Calculated properties

Q: What does DFT (PBE) give for lithium arsenate (Li3AsO4) (Pmn21, #31) (+1.5% biaxial strain parallel to (001))?
A: The strain energy is 1.758 meV atom⁻¹ and the direction-averaged in-plane stress σ_ip (positive for tension) is 1.990 GPa.

Task: estimate the DFT (PBE) result for GaTiLa2O6 (P4/mmm, #123) (at 20 gigapascals).
Answer: largest atomic spin magnetic moment 0.392 μB

Task: estimate the DFT (PBEsol) result for BiZnPd2 (Fm-3m, #225) (fixed Pd2AgBi cell).
Answer: mean nearest-neighbour distance 2.841 Å and ⟨d_NN⟩ (Zn site, 8-fold coordination) 2.841 Å

Task: estimate the DFT (r2SCAN) result for WC-type niobium nitride (+3.6% [1-100]/[11-20] shear strain).
Answer: minimum optical phonon frequency ω_min at the Γ point (imaginary modes negative) 515.3 cm⁻¹

Q: What does GFN1-xTB (tight binding) give for B2NP (R3m) (-2.4% biaxial strain in the (0001) plane, other dimensions held) (remark: without LO-TO splitting)?
A: The highest phonon wavenumber at q = 0 (without LO–TO splitting) is 997 cm⁻¹.

Q: What does DFT-LDA give for PdCo2Fe2 (I4mm, #107) (remark: doubtful)?
A: The electronic DOS in a window of about ±0.2 eV centered on the Fermi energy is 0.838 states/eV per atom and the degree of spin polarisation around E_F is -30.01 %.

Task: estimate the MACE-MPA-0 (machine-learned potential) result for TiRu2CaO6 (R32, #155) (remark: without LO-TO splitting).
Answer: highest phonon wavenumber at q = 0 (without LO–TO splitting) 596 cm⁻¹

Q: What does DFT (PBEsol) give for CoNi3 (Cmmm) (-2% biaxial strain in the (001) plane)?
A: The unit cell dimension a is 4.795 Å, the unit cell dimension b is 6.820 Å, the unit cell dimension c is 2.477 Å, the density is 9.636 g/cm³, the mean nearest-neighbour distance is 2.398 Å and the shortest Co–neighbor distance in the first coordination shell is 2.398 Å.

Task: estimate the WC result for TiSiC2 (R3m, #160) (+1% biaxial strain parallel to (0001)) (remark: doubtful).
Answer: effective mass of electrons 0.77 m_0

Q: What does PBE+U give for Al2Cr2K2O7 (P-3m1, #164)?
A: The unit cell dimension a is 5.869 Å and the unit cell dimension c is 8.762 Å.

Q: What does MACE-MPA-0 (machine-learned potential) give for NiFe2Co (P4/mmm, #123)?
A: The average volume per atom is 11.5 Å3/atom.

Q: What does SevenNet-l3i5 (machine-learned potential) give for WC-type vanadium nitride (under uniaxial strain of +3% in the [1-100] direction)?
A: The strain energy is 10.30 meV atom⁻¹ and the longitudinal stress in uniaxial tension (+) or compression (−) is 12.69 GPa.

Q: What does rev-vdW-DF2 give for Ge4SSe2Te (Pm, #6)?
A: The unit cell dimension a is 4.458 Å, the unit cell dimension b is 3.917 Å, the unit cell dimension c is 11.05 Å, the density is 5.233 g/cm³, the mean nearest-neighbour distance is 2.560 Å and the conventional unit cell angle β is 90.65 deg.

Task: estimate the DFT (PBEsol) result for hcp gadolinium.
Answer: density 8.337 g/cm³, mean nearest-neighbour distance 3.515 Å, unit cell dimension a 3.562 Å, unit cell dimension c 5.700 Å and ⟨d_NN⟩ (Gd site, 12-fold coordination) 3.538 Å
As measured, it has a density of 7.9 g/cm³ (hexagonal, single crystal, 298 K) and a = 3.62, c = 5.75 Å (hcp, 298 K).

Q: What does r²SCAN+SOC give for nickel monoaluminide (NiAl) (P213, #198)?
A: The average volume per atom is 12.0 Å3/atom.
When NiAl (Pm-3m) is measured, the volume is 11.96 Å³/atom (diffraction).

Task: estimate the DFT (r2SCAN) result for LaCu2 (P6/mmm) (at 1 GPa).
Answer: electronic DOS in a window of about ±0.2 eV centered on the Fermi energy 0.570 states/eV per atom and average Fermi velocity 5.792 10⁵ m/s